* rutile O$_2$Sn(001) slab in P4$_2$/mnm, no. 136, 8.0 Å film: WC theoretical E$_g$ 0.28 eV [observed: bulk O2Sn (P42/mnm): band gap = 3.6 eV (bulk)]
* trigonal MoN$_2$W(11-20) slab in P3m1, no. 156, 7.2 Å film: LDA theoretical E$_g$ 0.00 eV
* MgO in Fm-3m, (110) surface, 13.4 Å film: PBE0@PBE theoretical E$_g$ 4.45 eV [observed: bulk MgO (rock-salt, Fm-3m): band gap = 7.8 eV (approximate)]
* orthorhombic AlInN$_5$Sc$_3$ in Imm2, no. 44: HSEsol theoretical E$_g$ 2.13 eV
* rhombohedral SeTeZr in R3m, no. 160, atomically thin sheet, 3 layers: PW91 theoretical E$_g$ 0.27 eV
* hexagonal GeO$_2$ in P6$_3$/mmc, no. 194: PBE theoretical E$_g$ 2.30 eV [observed: GeO2 (rutile, P42/mnm): band gap = 4.68 eV (10 K, optical absorption)]
* YGaScInN4 in Pmm2: RPBE theoretical E$_g$ 1.63 eV
* orthorhombic F$_6$LiMg$_2$Na in Amm2, no. 38: HSE06@PBE theoretical E$_g$ 9.28 eV
* trigonal Cd$_4$S$_3$Se(11-20) slab in P3m1, no. 156, 10.6 Å film: HSE06@PBE theoretical E$_g$ 2.34 eV
* tetragonal Ba$_4$HfO$_{12}$Pb$_2$Zr in I4/mmm, no. 139: HSE06@PBE theoretical E$_g$ 1.62 eV
* tetragonal AlAs$_3$In$_2$ in I-4m2, no. 119: HSE06@PBE theoretical E$_g$ 0.77 eV
* tetragonal Cd$_3$STe$_2$(100) slab in I-4m2, no. 119, 4.5 Å film: PBEsol theoretical E$_g$ 1.59 eV
* AlN(10-10) slab, 13.5 Å film: TPSS theoretical E$_g$ 2.80 eV [observed: bulk AlN (wurtzite, P63mc): band gap = 6.2 eV (298 K)]
* In2Ga3Sb5 in Imm2, (100) surface, 4.4 Å film: WC theoretical E$_g$ 1.07 eV [observed: bulk Ga0.6In0.4Sb (alloy, F-43m): band gap = 0.4 eV (polycrystal, 300 K, electrical and optical)]
* 4H-S$_2$Sn in P6$_3$mc, no. 186: r²SCAN+rVV10 theoretical E$_g$ 1.35 eV [observed: band gap = 2.22 eV (4-layer polytype, optical absorption)]
* tetragonal BrCs$_2$I in P4/mmm, no. 123: PBEsol+D3 theoretical E$_g$ 3.93 eV